Calculations on Pt3Co3Fe2 (P4mm) with EAM (force field) yield a second-order elastic constant C44 of 99.25 GPa.
With GGA-PBE, we obtain for TiNbSr2O6 (P4/mmm) (+4.5% equibiaxial strain in (001)) a calculated band gap E_g of 0.00 eV.
With GGA-PBE, we obtain for ZrHfN2 (Pmmn) a mean atomic volume of 11.9 A^3/atom.
With GGA-PBEsol, we obtain for InTi3O6 (R3) a D_calc of 5.359 g/cm³, an average nearest-neighbor distance of 2.002 Å, a cell parameter a of 5.200 Å, a lattice parameter c of 14.07 Å and an avg. NN distance at the In site (6 neighbors) of 2.218 Å.
Calculations on HfO2 (Pca21) with GGA-PBE yield a ΔH_f of -3.52 eV/atom. As measured, HfO2 (phase not stated) has a formation enthalpy of -1113 kJ/mol (298 K).
Calculations on Al4Pt3Ir (Pm) with GGA-PBEsol yield a D_calc of 12.29 g/cm³, an average nearest-neighbor distance of 2.524 Å, a cell parameter a of 5.350 Å, a unit-cell edge length b of 4.136 Å, a lattice parameter c of 5.408 Å and a ∠(a, c) of the conventional cell of 90.07 °.
With GGA-PBEsol, we obtain for CsCl-type RbBr (Pm-3m) (+2.25% uniaxial deformation along [110]) (remark: without LO-TO splitting) a highest Γ-point phonon frequency of 81 cm⁻¹. Measurements on RbBr (Fm-3m) find a highest zone-centre phonon of 88 cm⁻¹ (film, far-infrared transmission).
With GGA-PBEsol, we obtain for HfTi2O5 (Cm) (under biaxial strain of +2.4% in the (001) plane, other dimensions fixed) an average DOS within approximately ±0.4 eV of the Fermi level of 0.422 states/eV per atom, a strain energy E_s of 17.21 meV atom⁻¹ and an average in-plane stress (tensile positive) of 9.258 GPa.
With PBE+D3(BJ), we obtain for InGaS2 (P-6m2) (remark: without LO-TO splitting) a highest Γ-point phonon frequency of 333 cm⁻¹.
Calculations on LiInS2 (P3m1) with LDA yield an elastic-constant Debye temperature T_D of 250.5 K.
With SevenNet-l3i5 (machine-learned potential), we obtain for SnZrPb2O6 (P4mm) a mean atomic volume of 14.7 A^3/atom.
With GGA-PBEsol, we obtain for glaserite-type Cr2NaK3O8 a cell parameter a of 5.823 Å, a lattice parameter c of 7.485 Å, a D_calc of 2.813 g/cm³, an average nearest-neighbor distance of 1.915 Å, a shortest center-to-vertex distance in the Cr coordination polyhedron of 1.627 Å and a maximum first-shell bond length around chromium of 1.654 Å. Experiment gives it a = 5.857, c = 7.521 Å (diffraction) and a density of 2.767 g/cm³ (hexagonal).
Calculations on WC-type VN with GGA-PBEsol yield a lowest optical-branch frequency at the BZ center (negative for an imaginary mode) of 577.1 cm⁻¹.
With GGA-PBE, we obtain for FePtNi6 (Pmm2) an average DOS within approximately ±0.2 eV of the Fermi level of 1.241 states/eV per atom, a spin polarisation of the electronic states near the Fermi level of -70.94 % and a largest local magnetic moment (spin contribution) of 2.901 μ_B.
Calculations on CsCl-type AlRu (-1% equibiaxial strain in (111)) with GGA-PBEsol yield an average DOS within approximately ±0.2 eV of the Fermi level of 0.763 states/eV per atom, an avg. Fermi velocity v_F of 5.744 10⁵ m/s, a strain energy E_s of 3.707 meV atom⁻¹ and an average in-plane stress (tensile positive) of -4.621 GPa.
Calculations on Zr4CN2 (I4/mmm) (+2% uniaxial deformation along [110]) with PET-OMat-S (machine-learned potential) yield a strain energy E_s of 4.271 meV atom⁻¹ and a uniaxial stress (tension positive) of 4.648 GPa.
With HSE06@PBE, we obtain for beta-Ge3N4 ([0001] axis strained by +2%, remaining dimensions unchanged) a calculated band gap E_g of 3.04 eV.
Calculations on Ti2SiTe6 (C2/m) (-2% equibiaxial strain in (001)) with PBE+D3(BJ) yield a maximum first-shell bond length around titanium of 2.772 Å and a perpendicular strain ε_⊥ along the (001) normal of 1.628 %.
Calculations on 8H-SiC (P63mc) (+3% biaxial strain in the (0001) plane, other dimensions held) with PET-MAD-S 1.6 (machine-learned potential) yield a strain energy E_s of 30.74 meV atom⁻¹ and an average in-plane stress (tensile positive) of 14.99 GPa.
Calculations on NbW3Mo2 (Amm2) with GGA-PBEsol yield a mean atomic volume of 15.8 A^3/atom.
Calculations on SrLi4Se2Br2 (P4/mmm) (at the lattice parameters of Li4SrSe2I2) with PBE+D3(BJ)+SOC yield a calculated min. direct gap of 2.605 eV.
With PBE+U, we obtain for MnCr2Cd2O8 (Cm) a largest local magnetic moment (spin contribution) of 4.550 μ_B.
Calculations on NbSe2 (R3m) (at a pressure of 8 GPa) with GFN1-xTB (tight binding) yield an average DOS within approximately ±0.2 eV of the Fermi level of 1.323 states/eV per atom and an avg. Fermi velocity v_F of 1.603 10⁵ m/s.
With LDA, we obtain for SnPbP2 (R3m) (+4.5% equibiaxial strain in (0001)) a strain energy E_s of 30.45 meV atom⁻¹ and an average in-plane stress (tensile positive) of 3.242 GPa.